{"formula": "CuAu-ordered Ga2AsSb", "sg": "P-4m2", "xc": "optB88-vdW", "mean atomic volume [Å³/atom]": 27.3}
{"formula": "φ-AgIn2", "sg": "I4/mcm", "xc": "DFT-LDA", "mean atomic volume [Å³/atom]": 21.2, "experiment": "volume = 22.17 Å³/atom (diffraction)"}
{"formula": "Pb2Sn4S3Se3", "sg": "P2/m", "case": "+1.6% biaxial strain in the (001) plane", "xc": "MACE-MPA-0 (machine-learned potential)", "mean atomic volume [Å³/atom]": 27.6}
{"formula": "orthorhombic TaTiW2", "sg": "Pmmm", "xc": "r2SCAN meta-GGA", "mean atomic volume [Å³/atom]": 16.5}